tetragonal ordered Al<sub>0.5</sub>Ga<sub>0.5</sub>N (P4/mmm, No. 123), +0.5% uniaxial strain along [110] / PBE+D3(BJ) / lowest optical phonon frequency at Γ (imaginary shown as negative) 219.7 cm^-1 / average ε<sub>∞</sub> 6.513; vs measured: Al0.5Ga0.5N (alloy, P63mc): electronic permittivity = 4.4 (film, in the basal plane, infrared ellipsometry)